DFT results

DFT (LDA) predicts that trigonal InGa5P2Sb4 in P3m1, trigonal (at the lattice parameters of InGa5P2As4) has an average DOS within approximately ±0.4 eV of the Fermi level of 0.106 states/eV per atom. PBEsol+D3 predicts that orthorhombic CsRb3P2I10 in Pmm2, orthorhombic (remark: doubtful: it includes the strain energy of another functional's geometry) has a ΔHf of -1.12 eV per atom. DFT-r2SCAN gives LuS2 in C2/m a bulk modulus B of 81 GPa. WC predicts that tetragonal IrCoAl2 in P4/mmm, tetragonal (under biaxial strain of +3% in the (001) plane, other dimensions fixed) has an average DOS within approximately ±0.2 eV of the Fermi level of 0.299 states/eV per atom, a mean Fermi speed of 4.336 10⁵ m/s, a spin polarisation in the vicinity of the Fermi level of 26.81 % and a largest atomic spin magnetic moment of 0.386 μ_B. SevenNet-0 (machine-learned potential) gives rhombohedral Cd5Se4Te in R3m, rhombohedral a bulk modulus B of 42 GPa. DFT (LDA) predicts that monoclinic GeSi4C4Sn in Cm, monoclinic has an average DOS within approximately ±0.2 eV of the Fermi level of 0.084 states/eV per atom. HISS predicts that MgRh4CoGa2 in P4/mmm (+2.4% shear strain between [001] and [110]) has an average DOS within approximately ±0.2 eV of the Fermi level of 0.241 states/eV per atom, a spin polarisation in the vicinity of the Fermi level of -1.42 % and a largest atomic spin magnetic moment of 2.532 μ_B. DFT-PBEsol predicts that monoclinic La3Au2Sn4 in C2/m, monoclinic has a mean atomic volume of 26.9 A^3/atom. evGW@r2SCAN gives ZnHfO3 in Amm2 a computed minimum direct band gap of 5.519 eV. DFT-PBEsol gives trigonal NbWMoSe6 in P3m1, trigonal an average DOS within approximately ±0.2 eV of the Fermi level of 0.310 states/eV per atom. DFT-PBEsol gives alpha-silver gallate in R-3m, rhombohedral a mean atomic volume of 11.9 A^3/atom. Measurements on AgGaO2 (Pna21) find a volume of 13.59 Å³/atom (293 K, diffraction). DFT-HSE06 predicts that moganite (silicon(IV) oxide) ((010)-plane biaxial strain: -0.8%) has a computed minimum direct band gap of 8.019 eV. When unstrained SiO2 (P42/mnm) is measured, the optical gap is 8.75 eV (single crystal, 290 K, optical absorption threshold).